Computed values

Formula  Symmetry  System  experiment  Functional  B_0 [GPa]
Li19Sc4RhGe8  F-43m, #216  nonmagnetic calculation  -  r2SCAN  50
LaMn4Al8  I4/mmm, #139  -  -  r2SCAN  88
LiCu5Al6Te12  C2, #5  -  -  r2SCAN  51
cristobalite-type BPO4  I-4  -  bulk modulus 56 GPa (powder, high-pressure X-ray diffraction)  r2SCAN+rVV10  67